Computed values

1. Hf2NbO6 [P-3m1], +3% biaxial strain in the (0001) plane: r2SCAN meta-GGA cell volume per atom 10.7 A^3/atom
2. ordered SnS0.5Se0.25Te0.25 [Pmmm]: DFT (PBEsol) cell volume per atom 26.2 A^3/atom
3. Ti6FeTeS [P-6]: r2SCAN meta-GGA cell volume per atom 15.8 A^3/atom
4. ordered Na0.5Li0.5TaO3 [R3]: DFT (PBEsol) cell volume per atom 12.0 A^3/atom
5. Sr2PbSnO6 [C2/m]: DFT (PBEsol) cell volume per atom 14.5 A^3/atom
6. ScInAlN3 [Imm2], -0.5% uniaxial strain along [001]: DFT (PBEsol) cell volume per atom 10.7 A^3/atom
7. ordered YTa0.5Nb0.5O4 [P2]: DFT (PBE) cell volume per atom 12.5 A^3/atom
8. ScCuS2 [P3m1]: PET-MAD-S 1.6 (machine-learned potential) cell volume per atom 18.2 A^3/atom; vs experiment: volume = 18.40 Å³/atom (diffraction)